Calculated properties

InAl5N6 (P3m1) by RPBE => calculated smallest direct gap 1.634 eV
Mg2Ti3O8 (P63mc), -0.75% uniaxial strain along [0001] by DFT-PBEsol => calculated smallest direct gap 2.892 eV
Al4PSb3 (P-4m2) by DFT-PBEsol => calculated smallest direct gap 0.720 eV
Ba3HfTi2O9 (P4mm), -3.6% biaxial strain in the (001) plane, other dimensions held by DFT-PBE => calculated smallest direct gap 2.226 eV
Zn2InGaO5 (P63/mmc) by RPBE => calculated smallest direct gap 1.580 eV [experiment: band gap 3.23 eV (powder, optical gap)]
CdSnO2, atomically thin sheet, on the lattice of PbSnO2 by DFT (LDA) => calculated smallest direct gap 1.261 eV
beta-platinum(II) iodide, +3% shear strain between [100] and [010] by PBE0@PBE => calculated smallest direct gap 2.389 eV
Mg3CdGe4O8 (Pm) by DFT-PBE => calculated smallest direct gap 1.401 eV